DFT-r2SCAN run on Al4 Au1 Ba2 Zn3 (P4̄m2) finished: volume per atom = 22.6 A^3/atom
DFT-r2SCAN run on Ba5 Pt4 Sr1 (C2/m) finished: ΔH_f = -0.74 eV atom⁻¹
DFT-r2SCAN run on Mg2 Ni3 Rh1 (R3̄m) finished: hyperbolic window width = 0.00 eV, mean interband ε″ (800–2500 nm) = 49
DFT-r2SCAN run on Pt1 Si1 V6 (Pm3̄) finished: D(E_F) with spin-orbit interaction = 1.31 per eV per atom, cohesive energy E_c including the spin-orbit interaction = 5.19 eV atom⁻¹
DFT-r2SCAN run on Mn5 Nb4 Sc1 (P4/mmm) finished: optical absorption per unit volume of a small spherical particle in water between 400 and 700 nm = 9.9 μm²/μm³, optical absorption per unit volume of a small spherical particle in water between 700 and 1350 nm = 3.8 μm²/μm³
r2SCAN + SOC run on Al6 Ca4 O12 Po1 (I4̄3m) finished: r²SCAN energy gap with spin-orbit interaction = 2.71 eV
r2SCAN+rVV10 shifted to the HSE06 gap run on Br3 I1 Pd1 Rb2 (Amm2) finished: refractive index n_a at 589 nm = 1.70, refractive index along the b axis at 589 nm = 2.04, refractive index at 589 nm for light polarized along c = 2.10
DFT-r2SCAN run on Cd1 Cs1 H4 Rb1 (Cmcm) finished: m*_DOS (electrons) = 0.58 m_e, conduction-band effective DOS at 300 K = 1.1e+19 cm⁻³, spacing of the two lowest CBs = 0.43 eV, m_h* = 1.5 m_e, m_h* (DOS) = 1.4 m_e, valence band effective density of states N_v at 300 K = 4.3e+19 cm⁻³
DFT-r2SCAN run on CeMgGeH (P4/nmm) finished: magnetization = 0.16 T
r2SCAN+rVV10 shifted to the HSE06 gap run on Rb1 Se1 Tl1 (P2₁/m) finished: long-wavelength refractive index = 2.39, optical permittivity ε_opt = 5.71, refractive index at 589 nm = 2.70, zero-frequency electronic birefringence Δn(0) = 0.045, refractive-index anisotropy at 589 nm = 0.161, energy at which direct absorption first reaches 1 per micrometre = 2.25 eV
r2SCAN+rVV10 run on Fr1 I3 Li2 (P4̄m2) finished: Li–I nearest-neighbor distance = 2.75 angstrom, Fr–I nearest-neighbor distance = 3.95 angstrom
DFT-r2SCAN run on Ru2AsP3 (Pm) finished: ratio of bulk modulus to shear modulus = 1.33, longitudinal sound velocity = 7.49 km s⁻¹, transverse sound velocity = 4.59 km s⁻¹, average elastic wave velocity v_m = 5.06 km s⁻¹, Θ_D = 609 K, κ_ph,min = 1.5 W m⁻¹ K⁻¹
DFT-HSE06 run on Ca1 Cu2 Sb2 Yb1 (P3̄m1) finished: theoretical energy gap including spin-orbit interaction = 0.00 eV
r2SCAN+U run on Ca1 Cu1 F6 Pd1 (P4₂nm) finished: main component V_zz of the EFG tensor at Ca = 2.48 ×10²¹ V/m², EFG asymmetry parameter η at the Ca site = 0.78, abs(C_Q) for Ca = 2.44 MHz, highest-frequency Ca NQR line = 0.490 MHz, main component V_zz of the EFG tensor at Cu = 29.5 ×10²¹ V/m², EFG asymmetry parameter η at the Cu site = 0.24
DFT-r2SCAN run on Al5 Ba1 Pd1 Rh1 (Imm2) finished: ΔH_f = -0.67 eV atom⁻¹
DFT-r2SCAN run on Nb1 Ni1 Ti1 (Fmmm) finished: hyperbolic window width = 0.00 eV, mean interband ε″ (800–2500 nm) = 64
DFT-r2SCAN run on Pd3Bi2Se2 (I213) finished: R at λ = 450 nm = 52 %, R at λ = 550 nm = 48 %, R at λ = 633 nm = 51 %, R at λ = 650 nm = 52 %
DFT-r2SCAN run on Hf2 Zn6 Zr1 (P6/mmm) finished: product of resistivity and electron mean free path along the least favourable axis = 12.8 ×10⁻¹⁶ Ω m²
GW (G0W0@r2SCAN) run on Ge(SeO3)2 (P21/c) finished: theoretical VBM–CBM gap = 6.83 eV; vs measured: band gap = 5.27 eV (powder, optical diffuse reflectance)
DFT-r2SCAN run on As4 Ba3 Cu4 (C2/m) finished: barium 5p occupation number per atom = 6.0, occupied Ba 5p band center relative to the Fermi level = -14.07 eV, copper 3d occupation number per atom = 9.8, occupied Cu 3d band center relative to the Fermi level = -3.31 eV, arsenic 4s occupation number per atom = 1.7, occupied As 4s band center relative to the Fermi level = -11.29 eV
r2SCAN+U+rVV10 run on Cl6 Na2 W1 (P2₁/c) finished: VB1–VB2 splitting in the spin channel of the VBM = 0.00 eV
DFT-r2SCAN run on Bi1 Pt3 Sn2 (Cmcm) finished: optical absorption per unit volume of a small spherical particle in water between 400 and 700 nm = 18 μm²/μm³, optical absorption per unit volume of a small spherical particle in water between 700 and 1350 nm = 4.2 μm²/μm³
r2SCAN+rVV10 run on Mg3 Se4 Zn1 (P4̄3m) finished: average Bader volume per Mg atom = 6.7 Å³, average Bader volume per Zn atom = 14.9 Å³, average Bader volume per Se atom = 41.5 Å³
r2SCAN+rVV10 run on Ga1 P3 Te4 Y8 (R3̄m) finished: product of resistivity and electron mean free path along the least favourable axis = 42.2 ×10⁻¹⁶ Ω m²